First-principles data

As measured, MoNi3 (Pmmn) has a volume of 11.90 Å³/atom (diffraction). r2SCAN gives D022 MoNi3 a volume of 11.6 Å³ per atom.
Measurements on ErSF (P4/nmm) find a volume of 15.94 Å³/atom (diffraction). PBE gives ErSF (P4/nmm) a volume of 15.9 Å³ per atom.
PBEsol gives K2SrWO5 (Imm2) a volume of 17.0 Å³ per atom.
r2SCAN gives Mn4Fe5Co (P4mm) a volume of 12.6 Å³ per atom.
r2SCAN gives TiPdAs (P-62m) a volume of 15.8 Å³ per atom.
r2SCAN gives CsAuAs (Cmce) a volume of 33.5 Å³ per atom.
r²SCAN+rVV10 predicts that RbCu2Cl3 (Cmcm) has a volume of 23.5 Å³ per atom.
r²SCAN+U gives Co4Cr16O39 (Pmm2) a volume of 9.5 Å³ per atom.
r2SCAN predicts that BaPt2Al4Sn (P4mm) has a volume of 21.0 Å³ per atom.
r2SCAN gives ScMn2Ge2 (I4/mmm) a volume of 16.6 Å³ per atom.
r²SCAN+U predicts that Mg2Ni3F12 (R-3) has a volume of 11.0 Å³ per atom.
r²SCAN+U gives AgFe2OF5 (Imma) a volume of 15.2 Å³ per atom.
r2SCAN predicts that Li4MgFeN4 (Pmmn) has a volume of 10.1 Å³ per atom.
r2SCAN gives MgCdBe2Te4 (I-4) a volume of 27.9 Å³ per atom.
Experiment gives CaNi2Si (P63/mmc) a volume of 17.16 Å³/atom (diffraction). r2SCAN predicts that CaNi2Si (R-3m) has a volume of 14.7 Å³ per atom.
r²SCAN+rVV10 gives Tl2WSe4 (Pnma) a volume of 30.4 Å³ per atom.